crystal  symmetry  case  method  calculated bandgap [eV]  lab value
Ti$_{6}$Cr$_{5}$Al  Immm, #71  -  MS-PBEl  0.00  -
ZrSSe  R3m, #160  -  optB88-vdW  0.17  ZrSSe (alloy, P-3m1): band gap 1.32 eV (optical absorption)
WO$_{3}$  P$\bar{4}$2$_{1}$m, #113  -  GGA-PBEsol  1.08  WO3 (P21/c): band gap 2.8 eV (n-type)
Te  P4$_{1}$, #76  -  r²SCAN+D3(BJ)  0.43  Te (P3121): band gap 0.34 eV (298 K)
AuScTe2  I-42d  -  HSE  1.75  -
MgPt$_{5}$P  P4/mmm, #123  -  optB86b-vdW  0.00  -
ScIn$_{2}$YN$_{4}$  Pmm2, #25  -  HSE  1.87  -
NbW$_{2}$AlC$_{2}$  P6$_{3}$/mmc, #194  -  r²SCAN  0.00  -
MgHg$_{2}$Te$_{3}$  P$\bar{3}$m1, #164  -  M06-SX  0.00  -
MgNbVO$_{6}$  Cm, #8  -  HSE  4.14  -
Ru$_{3}$GaGe$_{2}$  P6$_{3}$/mmc, #194  -  SCAN+rVV10  0.00  -
Ti$_{3}$VMo$_{4}$Pd$_{4}$  P$\bar{1}$, #2  -  r²SCAN  0.00  -
C$_{10}$H$_{10}$Br$_{2}$N$_{2}$Pd  C2/m, #12  -1% biaxial strain in the (100) plane  HSE  3.46  -
In$_{4}$Al$_{3}$As$_{4}$Sb$_{3}$  R3m, #160  -  HSE  0.21  -
CuInF$_{4}$  P$\bar{4}$3m, #215  at 4 GPa  HSE  0.63  -
K2NaNF6  Fm-3m  -  r²SCAN+D3(BJ)  3.25  -